According to DFT (LDA), Mg3Cd2HgSe6 (space group No. 156) has a hole mass (harmonic mean over directions) of 0.298 m_e.
According to BLYP, UWB4 (space group Cmmm) (+3% biaxial strain in the (001) plane, other dimensions held) has a density of states within about 0.4 eV of the Fermi level of 0.907 states/eV per atom and a spin polarisation near the Fermi level of 28.71 %.
According to revTPSS, a two-dimensional crystal of AgP2BiSe6 (remark: doubtful) has an ionization potential of 5.76 eV.
At the DFT-r2SCAN level, Cu4P2BrCl (space group I-4) shows a formation energy of -0.11 eV/atom.
According to MACE-MPA-0 (machine-learned potential), Ni2CuAgIn2 (space group No. 38) has a shear modulus (Hill average) of 26.36 GPa, a Young's modulus (Hill average) of 71.61 GPa, a Poisson's ratio (Hill average) of 0.358, a longitudinal speed of sound in a polycrystal of 3.865 km/s, a transverse speed of sound in a polycrystal of 1.816 km/s and an elastic Debye temperature of 232.4 K.
According to SCAN0, Cs4K2SbP (space group P-6m2) has a calculated smallest direct gap of 1.562 eV.
According to DFT-PBEsol, Nb2CrAg (space group P4/mmm) (remark: without LO-TO splitting) has a highest zone-center phonon of 261 cm-1.
According to DFT (LDA), NaLiH2S2 (space group No. 6) has a calculated smallest direct gap of 3.061 eV.
At the r²SCAN+rVV10 level, C52H46Se4 (space group P-1) shows a formation energy of 0.02 eV/atom.
According to DFT-PBEsol, Ge6SiC (space group P3m1) has a volume of 19.6 Å³/atom.
According to DFT-r2SCAN, AuAg2Sn4 (space group C2/m) has a formation energy of 0.03 eV/atom.
According to DFT-HSE06, Pb2Se3 (space group No. 15) has a calculated smallest direct gap of 1.048 eV.
At the DFT-r2SCAN level, Mn7CuO8 (space group No. 123) (remark: not the ground state) shows a formation energy of -1.71 eV/atom.
According to PBEsol+SOC, CrGaB2O6 (space group R-3) (+2.25% uniaxial strain along [0001]) has a largest spin moment on one atom of 2.810 μB and a largest orbital moment on one atom, in size of 0.031 μB.
At the RPA@PBEsol level, Ni5Al3 (space group P3m1) (no spin) (remark: doubtful: it includes the strain energy of another functional's geometry) shows an energy relative to the ferromagnetic start of 29.92 meV per Ni atom.
At the DFT-HSE06 level, Hf8NiAu3 (space group No. 123) (remark: doubtful: it includes the strain energy of another functional's geometry) shows a formation energy of -0.41 eV/atom.
At the rev-vdW-DF2 level, TeAsBr (space group No. 12) (same cell size and shape as TeAsI) shows an electron effective mass of 0.27 m_e.
According to DFT (LDA), Cd2HgZnS4 (space group No. 6) (ε_biax = -3% in the (001) plane) has an electron effective mass of 0.11 m_e.
At the SevenNet-l3i5 (machine-learned potential) level, Ca4SnGeTe6 (space group C2/m) shows a formation energy of -1.11 eV/atom.
According to rev-vdW-DF2, CoTeBr (space group P21/m) (on the lattice of CoTeI) has a calculated smallest direct gap of 0.502 eV.
According to DFT-r2SCAN, NaMnPO5 (space group P-1) (+4.5% shear strain between [001] and [010]) has a mean distance to the nearest neighbour of 1.687 Å, a shortest distance from P to its first shell of neighbours of 1.539 Å and a longest distance from P to its first shell of neighbours of 1.544 Å.
As measured, Nb3Al (Pm-3n) has a formation enthalpy of -77 kJ/mol, or -0.2 eV/atom (powder, 298 K, Knudsen effusion vapour pressure). According to DFT-r2SCAN, Cr3Si-type triniobium aluminide has a formation energy of -0.23 eV/atom.
At the DFT-PBEsol level, ScWRu (space group Imma) (on the lattice of ScWFe) shows a density of states within about 0.2 eV of the Fermi level of 0.753 states/eV per atom.
At the DFT-r2SCAN level, Cu2HgGeTe4 (space group Fmm2) shows a calculated band gap of 0.00 eV.